Simulation summary

Calculations on LaBiInS₄Cl (Cm) with DFT-HSE06 (remark: doubtful: it includes the strain energy of another functional's geometry) yield a mixing enthalpy with respect to C2/m Bi₂InS₄Cl and C2/m La₂InS₄Cl of -17.80 meV atom⁻¹.
With DFT-PBEsol, we obtain for Ga₇NP₃Sb₃ (R3m) (cell parameters taken from Ga₇NP₃As₃) a theoretical E_gap of 0.00 eV.
With DFT-PBEsol, we obtain for HgHf₂Ti (P4/mmm) an E_form of -0.12 eV/atom.
With r2SCAN+D3(BJ), we obtain for Pd2Te2I3Br (Pm) a density of states within about 0.4 eV of the Fermi energy of 0.160 states/eV per atom and a highest zone-center phonon frequency of the computed cell of 207.2 1/cm.
Calculations on TaPd₂ (Cmcm) (under biaxial strain of +1.6% in the (001) plane, other dimensions fixed) with DFT-r2SCAN (remark: without LO-TO splitting) yield a highest phonon wavenumber at q = 0 (without LO–TO splitting) of 207 1/cm.
With DFT-PBEsol, we obtain for FrPtF6 (R-3m) (-1% biaxial strain in the (0001) plane) a lowest q = 0 optical phonon frequency ν_opt (minus sign if imaginary) of 40.30 1/cm.
With DFT-r2SCAN, we obtain for ordered FeRh₃Al₁.₅Ga₀.₅ (I4mm) a density of states within about 0.4 eV of the Fermi energy of 0.404 states/eV per atom, an electron spin polarization in an energy window around EF of -45.82 %, a highest zone-center phonon frequency of the computed cell of 362.4 1/cm, a maximum local spin moment of 3.450 μ_B and a mixing enthalpy with respect to P4/mmm FeRh₃Al₂ and P4/mmm FeRh₃Ga₂ of 0.332 meV atom⁻¹.
With MS-PBEl, we obtain for Mn₃Si (trimanganese silicide) (Pm-3m) (cell parameters taken from Mn₃Ge) a density of states within about 0.2 eV of the Fermi energy of 0.860 states/eV per atom, a mean magnitude of the group velocity on the Fermi surface of 1.564 10⁵ m/s, an electron spin polarization in an energy window around EF of -75.27 % and a maximum local spin moment of 2.323 μ_B. When unstrained Mn3Si (D0_3, Fm-3m) is measured, the ordered moment is 1.72 μB (for Mn, 4.2 K, C site).
With DFT-HSE06, we obtain for Re₃Sn (Pm-3n) a volume per atom of 15.9 Å3/atom.
With DFT-r2SCAN, we obtain for Ta₄Nb₃ (I4/mmm) a volume per atom of 18.0 Å3/atom.
Calculations on Pt3SeS3Te2 (P3m1) (-2.4% biaxial strain in the (0001) plane) with r2SCAN+D3(BJ) yield a lowest q = 0 optical phonon frequency ν_opt (minus sign if imaginary) of 18.94 1/cm.
Calculations on La2ZrInO (P4/mmm) with mBEEF yield a density of states within about 0.2 eV of the Fermi energy of 0.940 states/eV per atom.
With PET-OMat-S (machine-learned potential), we obtain for ordered Hf₁.₅Ti₀.₅Ge (Fmm2) a volume per atom of 18.8 Å3/atom.
With DFT-PBEsol, we obtain for ordered In₀.₇₅Al₀.₂₅P₀.₅As₀.₅ (Amm2) (remark: without LO-TO splitting) a highest phonon wavenumber at q = 0 (without LO–TO splitting) of 365 1/cm.
With DFT-PBEsol, we obtain for Na₃H₂F (Immm) an εs of 7.8.
Calculations on tetradymite-type Bi₂Se₂Te ((0001) biaxial strain, ε = -0.75%) with HSE06+D3(BJ) yield a theoretical E_gap of 1.06 eV. As measured, unstrained Bi2Se2Te (alloy, R-3m) has a band gap of 0.25 eV (ARPES at 10-80 K).
Calculations on CaPbTe₂ (P4/mmm) with vdW-DF3-opt2 yield an E_form of -1.07 eV/atom.
Calculations on NiPdP (P-62m) with r2SCAN+rVV10 yield a density of states within about 0.2 eV of the Fermi energy of 0.624 states/eV per atom.
Calculations on ordered Na₁.₅Li₀.₅ZnGeSe₄ (P1) with DFT-r2SCAN yield a K0 of 32 GPa.
Calculations on Mg₆ZnGa (I4/mmm) with HSEsol yield a density of states within about 0.2 eV of the Fermi energy of 0.330 states/eV per atom.
With r2SCANh+SOC, we obtain for CaZrP2O8 (P-3m1) a volume per atom of 13.1 Å3/atom.
With DFT-HSE06, we obtain for Rb₂AuBi (Cmcm) an electron effective mass m* of 0.21 m0.
Calculations on W₃Cu₂Al₃ (P3m1) with DFT-PBEsol yield a density of states within about 0.2 eV of the Fermi energy of 0.587 states/eV per atom, an isotropic shear modulus μ (Hill approximation) of 48.40 GPa, a Young's modulus E in the Hill approximation of 131.7 GPa, a stiffness matrix element C11 of 243.2 GPa, a stiffness matrix element C12 of 179.8 GPa and a stiffness matrix element C13 of 67.17 GPa.
With DFT-r2SCAN, we obtain for CaZrPt₂ (P4/mmm) (remark: doubtful) a density of states within about 0.2 eV of the Fermi energy of 0.539 states/eV per atom and a mean magnitude of the group velocity on the Fermi surface of 5.439 10⁵ m/s.
With AM05, we obtain for FeSn (iron monostannide) (Cmmm) a theoretical E_gap of 0.00 eV. Experimentally, FeSn (P6/mmm) has a band gap of 0 eV (metallic, no gap).
Calculations on Ti₂Pd₃ (C2/m) with SG4 yield a volume per atom of 14.9 Å3/atom. In the lab, Ti2Pd3 (Cmcm) shows a volume of 15.33 Å³/atom (diffraction).
Calculations on ZnSnO3 (C2/m) with DFT-PBEsol (remark: doubtful) yield an ε∞ (isotropic average) of 4.848, a κl,avg (300 K) of 11.27 W/m-K, an average κL at 300 K (isotopically pure) of 11.50 W/m-K and a mean long-wavelength refractive index of 2.202.
Calculations on ZnHg₂TeSSe (P2₁) with DFT-PBEsol yield a mass density of 7.242 g/cc, a ⟨dNN⟩ of 2.470 Å, a lattice parameter a of 7.294 Å, a unit-cell parameter b of 6.938 Å, a c lattice constant of 7.338 Å and a β (conventional cell) of 119.4 °.
Calculations on La₆LuScO₂ (Fm-3m) with HISS+SOC yield a theoretical E_gap of 0.00 eV.
With r2SCAN+rVV10, we obtain for TaIrZn (Imm2) (cell parameters taken from TaIrAu) a density of states within about 0.2 eV of the Fermi energy of 0.672 states/eV per atom and a mean magnitude of the group velocity on the Fermi surface of 3.890 10⁵ m/s.
Calculations on Al₄CN₂O (I-42m) with DFT-HSE06 yield a theoretical E_gap of 3.02 eV.
Calculations on MoNi₃Zn₂ (P4/mmm) with PET-OMat-S (machine-learned potential) yield a volume per atom of 12.4 Å3/atom.